Computed values

BaRuO2Se (space group P4/mmm), at 15 GPa | DFT (PBEsol) | density of states within about 0.2 eV of the Fermi level: 0.829 states/eV per atom | spin polarisation near the Fermi level: 7.28 %
WSi2 (space group Fm-3m) | DFT (PBEsol) | density of states within about 0.2 eV of the Fermi level: 0.786 states/eV per atom | energy relative to the MoSi2 type structure: 921.6 meV/atom
tetragonal BaTiO3, +1.2% [110] uniaxial strain | SevenNet-l3i5 (machine-learned potential) | energy relative to the unstrained cell: 1.321 meV/atom | uniaxial stress, positive in tension: 2.628 GPa
Cr3MnSi4 (space group R3) | DFT (PBE) | net moment: 0.43 μB/atom
Mg2Co3Ni3C2 (space group P4mm) | PET-OMat-S (machine-learned potential) | lowest optical phonon at the zone centre (negative if imaginary): 111.5 cm⁻¹
AlB2-type VB2 (space group P6/mmm), (0001) in-plane biaxial strain of -1% | DFT (PBEsol) | density of states within about 0.2 eV of the Fermi level: 0.396 states/eV per atom | mean Fermi velocity: 5.056 10⁵ m/s | energy relative to the unstrained cell: 3.694 meV/atom | mean in-plane stress, positive in tension: -7.916 GPa
ZrSi (space group Cmcm) | DFT (PBE) | volume: 20.7 Å³/atom; vs lab value: volume = 17.49 Å³/atom (diffraction)
Li2TaNbO6 (space group R-3), -1.5% biaxial strain in the (0001) plane | DFT (PBE) | lowest optical phonon at the zone centre (negative if imaginary): -97.43 cm⁻¹
GaIn6P7 (space group R3m), (0001) in-plane biaxial strain of -2.4% | r2SCAN meta-GGA | mean electron mass: 0.11 m_e
InGa2Al3N6 (space group P31m) | r2SCAN+D3(BJ) | energy of formation: -1.06 eV/atom
HfTi2VO8 (space group P2) | rSCAN (remark: doubtful: it includes the strain energy of another functional's geometry) | energy of formation: -3.27 eV/atom
NiAgSi4 (space group P4/mmm), -2% biaxial strain in the (001) plane | SevenNet-0 (machine-learned potential) | energy relative to the unstrained cell: 3.207 meV/atom | mean in-plane stress, positive in tension: -1.650 GPa
zinc blende MgO | DFT (PBEsol) | energy relative to the rocksalt structure: 149.9 meV/atom
ScRe5Sn2C2 (space group I4/mmm) | PET-OMat-S (machine-learned potential) | elastic constant C44: 37.60 GPa
CrTe2 (space group Pa-3) | DFT-LDA | net moment: 0.77 μB/atom; vs lab value: CrTe2 (P-3m1): saturation moment per atom = 0.7 μB (magnetisation)
Co2Cu (space group P-3m1), (0001) in-plane biaxial strain of -2% | DFT (PBEsol) | volume: 10.4 Å³/atom